Calculated properties

RuW3CN3 (P-6m2) | GGA-PBEsol | formation energy -0.10 eV per atom
Zr3NiO (Cmcm), -1% biaxial strain in the (001) plane | r²SCAN | calculated band gap 0.00 eV
niobium arsenide (#109), -1% biaxial strain in the (110) plane | r2SCAN+rVV10 | volume 17.4 Å³ per atom; vs observed: unstrained NbAs (I41md): volume = 17.39 Å³/atom (diffraction)
Ba2FeO2F2 (I4/mmm) | PET-OMat-S (machine-learned potential) (remark: without LO-TO splitting) | highest zone-center phonon 388 cm⁻¹
BaB2SiS6 (#1) | WC | calculated band gap 2.64 eV
ordered Al0.5Ga0.5N (#160) | PET-MAD-S 1.6 (machine-learned potential) (remark: without LO-TO splitting) | highest zone-center phonon 794 cm⁻¹
LaPdBi2 (#129) | SevenNet-l3i5 (machine-learned potential) (remark: without LO-TO splitting) | highest zone-center phonon 111 cm⁻¹
Sc2Al3N5 (Imm2) | r2SCAN+rVV10 | volume 11.8 Å³ per atom
Hf3NbCN3 (#221) | SevenNet-l3i5 (machine-learned potential) | formation energy -1.42 eV per atom
MoNb2AlC2 (P3m1) | GGA-PBEsol | formation energy -0.44 eV per atom
AgLiCdO2 (C2/m) | r²SCAN | calculated smallest direct gap 0.298 eV
WSTe (R3m), -1.5% biaxial strain in the (0001) plane, other dimensions held | DD-RSH-CAM | calculated band gap 1.05 eV
MgHf2Rh (#99), at 6 GPa | PBEsol+DMFT | largest lasting moment of a d shell in the paramagnet 0.041 μB | largest instantaneous moment of a d shell 1.119 μB | mass enhancement of the quasiparticles 1.015
Rb2CaThO4 (#10), +3.6% biaxial strain in the (010) plane | MS1 | energy relative to the unstrained cell 18.70 meV/atom | mean in-plane stress, positive in tension 4.316 GPa
GeSi11 (#156) | PET-MAD-S 1.6 (machine-learned potential) | shear modulus (Hill average) 54.85 GPa | Young's modulus (Hill average) 135.7 GPa | elastic constant C11 164.6 GPa | elastic constant C12 53.71 GPa | elastic constant C13 36.17 GPa | elastic constant C33 194.3 GPa
HfPd3 (Pm-3m) | HSE (remark: without LO-TO splitting) | highest zone-center phonon 202 cm⁻¹
LuLi2GaS4 (#82) | GGA-PBEsol | lowest optical phonon at the zone centre (negative if imaginary) 83.90 cm⁻¹ | mean electronic relative permittivity 4.710 | long-wavelength refractive index (mean over directions) 2.170 | birefringence (extraordinary less ordinary index) 0.058
As4Se3SCl4 (#8) | rVV10 | electron effective mass 0.30 electron masses
TiCrC2 (#160), on the lattice of TiMoC2 | SevenNet-0 (machine-learned potential) (remark: without LO-TO splitting) | highest zone-center phonon 665 cm⁻¹
La4S2TeSeH4 (C2/m), +2.4% biaxial strain in the (001) plane | r2SCAN+D3(BJ)-ATM | volume 20.2 Å³ per atom
Sc2InYN4 (R-3m) | PET-OMat-S+D3(BJ) (machine-learned potential) (remark: without LO-TO splitting) | highest zone-center phonon 617 cm⁻¹
Zn3InAlSe6 (#146) | r²SCAN | electron effective mass 0.17 electron masses
KIrS2 (#160), -1.5% uniaxial strain along [0001] | evGW@r2SCAN | calculated smallest direct gap 2.443 eV
CsLiCd3O4 (Cm) | M06-HF | calculated smallest direct gap 9.113 eV